Simulation summary

r2SCAN run on ZrZnCu2S4 (space group I-42m, No. 121) (remark: without LO-TO splitting) finished: highest zone-center phonon = 370 cm⁻¹
r²SCAN+rVV10 run on SnAu2BaS4 (space group C2221, No. 20) (remark: without LO-TO splitting) finished: highest zone-center phonon = 352 cm⁻¹
r²SCAN+rVV10 run on Sb4SiTe7 (space group P-3m1, No. 164) (remark: has imaginary modes; without LO-TO splitting) finished: highest zone-center phonon = 232 cm⁻¹
r²SCAN+U run on MnY2SbO7 (space group Imma, No. 74) (remark: without LO-TO splitting) finished: highest zone-center phonon = 769 cm⁻¹
r²SCAN+rVV10 run on PtGeSe4 (space group C2/m, No. 12) (remark: without LO-TO splitting) finished: highest zone-center phonon = 251 cm⁻¹
r²SCAN+rVV10 run on Bi2O6C4 (space group C2/m, No. 12) (remark: without LO-TO splitting) finished: highest zone-center phonon = 1812 cm⁻¹
r²SCAN+rVV10 run on BaMnSb2 (space group I4/mmm) (remark: has imaginary modes; without LO-TO splitting) finished: highest zone-center phonon = 212 cm⁻¹
r2SCAN run on R-Nb2O5 (remark: without LO-TO splitting) finished: highest zone-center phonon = 825 cm⁻¹; vs lab value: highest zone-centre phonon 995 cm⁻¹ (N, 298 K)
r²SCAN+U run on Ni3Ca2O8 (space group C2/m, No. 12) (remark: without LO-TO splitting) finished: highest zone-center phonon = 682 cm⁻¹
r2SCAN run on double perovskite MgCa2TeO6 (remark: without LO-TO splitting) finished: highest zone-center phonon = 741 cm⁻¹
r²SCAN+U run on Sn2Fe10NiBa2O22 (space group P-3m1, No. 164) (remark: without LO-TO splitting) finished: highest zone-center phonon = 741 cm⁻¹
r2SCAN run on Cr5InS8 (space group C2/m, No. 12) (remark: has imaginary modes; without LO-TO splitting) finished: highest zone-center phonon = 379 cm⁻¹
r2SCAN run on UN2 (space group Fm-3m) (remark: without LO-TO splitting) finished: highest zone-center phonon = 513 cm⁻¹
r²SCAN+rVV10 run on chalcopyrite AlAgTe2 (remark: without LO-TO splitting) finished: highest zone-center phonon = 318 cm⁻¹
r²SCAN+rVV10 run on ordered CdSe0.5S0.5 (space group P3m1, No. 156) (remark: without LO-TO splitting) finished: highest zone-center phonon = 266 cm⁻¹
r²SCAN+rVV10 run on TcK2I6 (space group P21/c, No. 14) (remark: without LO-TO splitting) finished: highest zone-center phonon = 189 cm⁻¹
r2SCAN run on Zn3YAs3 (space group P63/mmc, No. 194) (remark: has imaginary modes; without LO-TO splitting) finished: highest zone-center phonon = 273 cm⁻¹
r²SCAN+rVV10 run on ordered Mg0.5Cd0.5Te0.75Se0.25 (space group C2, No. 5) (remark: without LO-TO splitting) finished: highest zone-center phonon = 280 cm⁻¹
r²SCAN+rVV10 run on Al2ZnTe4 (space group I-4, No. 82) (remark: without LO-TO splitting) finished: highest zone-center phonon = 330 cm⁻¹
r²SCAN+rVV10 run on BaCaMgBi2 (space group Cmc21) (remark: without LO-TO splitting) finished: highest zone-center phonon = 242 cm⁻¹
r2SCAN run on ordered Ba0.8Sr0.2SnO3 (space group P4/mmm, No. 123) (remark: without LO-TO splitting) finished: highest zone-center phonon = 783 cm⁻¹
r²SCAN+U run on CrSr2O4Cl (space group Pbcm, No. 57) (remark: without LO-TO splitting) finished: highest zone-center phonon = 876 cm⁻¹
r²SCAN+rVV10 run on BaS2H2 (space group P-3m1, No. 164) (remark: has imaginary modes; without LO-TO splitting) finished: highest zone-center phonon = 2673 cm⁻¹
r2SCAN run on Mn5Ga6 (space group C2/m) (remark: without LO-TO splitting) finished: highest zone-center phonon = 248 cm⁻¹
r2SCAN run on ZrP2O7 (space group Pnnm, No. 58) (remark: has imaginary modes; without LO-TO splitting) finished: highest zone-center phonon = 1285 cm⁻¹
r²SCAN+rVV10 run on Ba3TeS2 (space group P-3m1, No. 164) (remark: without LO-TO splitting) finished: highest zone-center phonon = 225 cm⁻¹
r2SCAN run on Be3ZnSe4 (space group P-43m, No. 215) (remark: without LO-TO splitting) finished: highest zone-center phonon = 552 cm⁻¹
r²SCAN+rVV10 run on GaGeSe3 (space group P-31m) (remark: without LO-TO splitting) finished: highest zone-center phonon = 322 cm⁻¹
r2SCAN run on AgGeNbO5 (space group C2/c, No. 15) (remark: has imaginary modes; without LO-TO splitting) finished: highest zone-center phonon = 916 cm⁻¹
r²SCAN+rVV10 run on Mg(H2SO4)2(HSO4)2 (space group P21/c) (remark: without LO-TO splitting) finished: highest zone-center phonon = 3134 cm⁻¹
r²SCAN+rVV10 run on Ga2SiTe (space group I-42d, No. 122) (remark: without LO-TO splitting) finished: highest zone-center phonon = 412 cm⁻¹
PBEsol+U run on Al2NiO4 (space group Imma, No. 74) (remark: without LO-TO splitting) finished: highest zone-center phonon = 755 cm⁻¹; vs lab value: Al2NiO4 (alloy, Fd-3m): highest zone-centre phonon 748 cm⁻¹ (nanostructure, Raman)